First-principles data

Calculations on zinc blende ZnSe (F-43m, No. 216) (based on the r2SCAN crystal structure) with RPA yield a formation energy of -0.91 eV/atom. When it is measured, the formation enthalpy is -163 kJ/mol (298 K). Calculations on the cerium nitride CeN (Fm-3m, No. 225) with HSE06+D3 yield a formation energy of -1.66 eV/atom. Experimentally, CeN (Fm-3m) has a formation enthalpy of -331 kJ/mol (298 K). With HSE06, we obtain for EuF2 (Fm-3m) a formation energy of -3.97 eV/atom. When it is measured, the formation enthalpy is -1188 kJ/mol (298 K, Knudsen effusion with gas dissociation energy). With LAK, we obtain for FeB-type ThSi a formation energy of -0.71 eV/atom. Measurements on it find a formation enthalpy of -126 kJ/mol (298 K). Calculations on CsCl-type CsBr with rVV10 yield a formation energy of -1.86 eV/atom. In the lab, CsBr (Pm-3m) shows a formation enthalpy of -405.8 kJ/mol (298.15 K, evaluated thermochemical data). With vdW-DF3-opt2, we obtain for antifluorite Be2C a formation energy of -0.30 eV/atom. Measurements on Be2C (Fm-3m) find a formation enthalpy of -117.2 kJ/mol, or -0.4049 eV/atom (298 K). With PET-OMat (a learned potential that was trained on PBE), at its own relaxed structure and not DFT's, we obtain for the tantalum germanide Ta5Ge3 (I4/mcm, No. 140) a formation energy of -0.35 eV/atom. Calculations on CsCl-type CoTi with BEEF-vdW, with its ensemble's spread yield a formation energy of -0.39 eV/atom. Experimentally, it has a formation enthalpy of -82.6 kJ/mol (298 K, direct synthesis calorimetry). With B3LYP, we obtain for the cerium boride CeB4 (P4/mbm, No. 127) a formation energy of -0.58 eV/atom. Calculations on BaAl4Se7 (Pc) with r2SCAN+D3 yield a formation energy of -1.29 eV/atom. With HSE06, corrected for spin-orbit coupling, we obtain for CdI2-type MnI2 a formation energy of -0.93 eV/atom. In the lab, it shows a formation enthalpy of -59.3 kcal/mol (298 K). Calculations on gamma'-MoC (P6_3/mmc, No. 194) with vdW-DF-cx yield a formation energy of -0.03 eV/atom. Experimentally, MoC (phase not stated) has a formation enthalpy of -2 kcal/mol (298 K). With BLYP, we obtain for the cesium copper iodide CsCu2I3 (Cmcm, No. 63) (remark: it relaxed far from the starting structure) a formation energy of -0.68 eV/atom. With LAK, we obtain for Pb2(VO)3(SeO3)5 (Pnma) a formation energy of -1.57 eV/atom. With r2SCAN+rVV10, we obtain for black orthorhombic PbCsI3 a formation energy of -1.17 eV/atom. Measurements on PbCsI3 (Pnma) find a formation enthalpy of -538.9 kJ/mol (solution calorimetry in DMSO). Calculations on the rhodium arsenide RhAs3 (Im-3, No. 204) with optB86b-vdW yield a formation energy of -0.41 eV/atom.